First-principles data

Compound & Space group & Case & Functional & Remark & Result & experimental value \\
\hline
orthorhombic KNaNbO$_6$Ta & Pmmm & -2.4% biaxial strain in the (100) plane & HSE06@PBE & - & calculated band gap 3.79 eV & - \\
GaAlBi2 & P3m1 & -0.8% uniaxial strain along [0001] & DFT (PBEsol) & - & atomic volume 31.7 Å3/atom & - \\
tetragonal O$_5$Ta$_2$ & I4/mmm & - & DFT (PBEsol) & - & atomic volume 18.9 Å3/atom & O5Ta2 (Pmmm): volume 12.73 Å³/atom (diffraction) \\
MgMoO4 & I41/amd & - & DFT (PBEsol) & without LO-TO splitting & maximum zone-center phonon frequency (no LO-TO splitting) 945 cm⁻¹ & - \\
rhombohedral C$_4$Hf$_3$PY$_2$ & R3m & - & DFT (PBEsol) & - & ΔE$_f$ -0.81 eV/atom & - \\
GaAl2PAs2 & Cm & -0.75% biaxial strain in the (001) plane & GFN1-xTB (tight binding) & - & atomic volume 21.9 Å3/atom & - \\
tetragonal HfO$_6$SnSr$_2$ & P4/mmm & - & DFT (PBEsol) & - & ΔE$_f$ -2.84 eV/atom & - \\
monoclinic H$_2$Na$_2$OS & Pm & - & DFT (PBE) & - & calculated minimum direct band gap 3.245 eV & - \\
orthorhombic Al$_3$As$_2$P & C222 & - & PBE+D4 & doubtful: it includes the strain energy of another functional's geometry & total energy with respect to the I$\bar{4}$m2-ordered phase -0.677 meV atom⁻¹ & - \\
Pb$_2$SSe & - & free-standing 2D crystal, +2% biaxial strain in its plane & DFT (PBE) & doubtful & ionization potential (IP) 4.64 eV & - \\
InAlPSb & Pmm2 & - & DFT (PBEsol) & - & a 4.205 Å; b-axis length 4.274 Å; unit-cell parameter c 6.004 Å; density 4.532 g cm⁻³; average nearest-neighbor distance ⟨d$_{NN}$⟩ 2.522 Å; shortest center-to-vertex distance in the Al coordination polyhedron 2.437 Å & - \\
tetragonal Gd$_2$O$_3$ & P$\bar{4}$m2 & - & SevenNet-l3i5 (machine-learned potential) & - & G$_{VRH}$ 41.83 GPa; VRH-averaged elastic modulus E 111.5 GPa; C$_{11}$ 187.2 GPa; C$_{12}$ 102.0 GPa; C$_{13}$ 59.24 GPa; C$_{33}$ 186.2 GPa & Gd2O3 (monoclinic, C2/m): shear modulus 58 GPa (polycrystal, 293 K, zero porosity, read from graph); Gd2O3 (phase not stated): Young's modulus 124 GPa (ceramic, containing about 2% Tb, sintered at 1500 C) \\
MnSiN2 & Pna21 & - & DFT (PBEsol) & - & magnetic moment 0.00 μB/atom & - \\
tetragonal HfO$_4$Zr & P$\bar{4}$m2 & - & DFT (LDA) & - & calculated band gap 4.22 eV & - \\
2H-GeSi & - & - & DFT (r2SCAN) & - & bulk modulus B 84 GPa & - \\
Al3As2Sb & P3m1 & - & DFT (PBE) & doubtful & ⟨ε$_∞$⟩ 10.79; static refractive index n(0) averaged over directions 3.285 & - \\
hexagonal InO$_3$Sc & P6$_3$/mmc & -0.5% biaxial strain in the (0001) plane & DFT (PBEsol) & - & strain energy 0.816 meV atom⁻¹; ⟨σ$_∥$⟩ (tension positive) -1.892 GPa & - \\
monoclinic Al$_2$Ga$_4$InN$_8$Y & Pm & -1.2% uniaxial strain along [100] & PET-MAD-S 1.6 (machine-learned potential) & - & atomic volume 12.3 Å3/atom & - \\
rhombohedral Al$_2$O$_3$Rb$_2$S & R$\bar{3}$m & - & DFT (PBE) & - & conduction-band effective mass 0.37 m0 & - \\
rocksalt NZr & - & - & BLYP & - & density of states within about 0.2 eV of the Fermi energy 0.359 states/eV per atom; Fermi-surface average of v$_F$ 9.621 10⁵ m/s & - \\
trigonal InN$_6$Sc$_2$Y$_3$ & P3m1 & - & DFT (LDA) & - & calculated minimum direct band gap 1.012 eV & - \\
rock-salt ScN & Fm-3m & - & PW91 & without LO-TO splitting & maximum zone-center phonon frequency (no LO-TO splitting) 293 cm⁻¹ & ScN (Fm-3m): highest zone-centre phonon 340.7 cm⁻¹ (film, spectroscopic ellipsometry) \\
CdSnO3 & Pnma & - & DFT (PBEsol) & - & atomic volume 12.1 Å3/atom & - \\
orthorhombic N$_2$NbTa & Imm2 & - & DFT (PBEsol) & doubtful & static k value 25.2 & - \\
tetragonal BiO$_2$TeY & I4mm & - & GW (G₀W₀@PBEsol) & - & calculated band gap 1.52 eV & - \\
orthorhombic CCaGeS & Pmm2 & - & DFT (PBEsol) & - & atomic volume 19.5 Å3/atom & - \\
rhombohedral CdK$_2$O$_6$Se$_2$ & R$\bar{3}$m & - & revTPSS & - & ΔE$_f$ -1.26 eV/atom & - \\
trigonal GaInN$_4$Sc$_2$ & P3m1 & on the lattice of Sc2InAlN4 & DFT (PBE) & - & average nearest-neighbor distance ⟨d$_{NN}$⟩ 2.053 Å; avg. NN distance at the Ga site (4 neighbors) 2.033 Å & - \\
hexagonal NaPZn & P6$_3$mc & - & PET-MAD-S 1.6 (machine-learned potential) & - & atomic volume 21.9 Å3/atom & - \\
tetragonal InPbS$_2$ & P4/mmm & - & MACE-MPA-0 (machine-learned potential) & - & G$_{VRH}$ 20.72 GPa; VRH-averaged elastic modulus E 55.15 GPa; C$_{11}$ 81.29 GPa; C$_{12}$ 52.61 GPa; C$_{13}$ 28.44 GPa; C$_{33}$ 106.9 GPa & - \\
HfIN & - & free-standing 2D crystal, -1% biaxial strain in its plane & optB88-vdW & - & strain energy 3.250 meV atom⁻¹; average in-plane stress (tensile positive) -2.568 N/m & - \\
orthorhombic CoFe$_2$Pd$_3$ & Amm2 & - & EAM (force field) & - & atomic volume 13.3 Å3/atom & - \\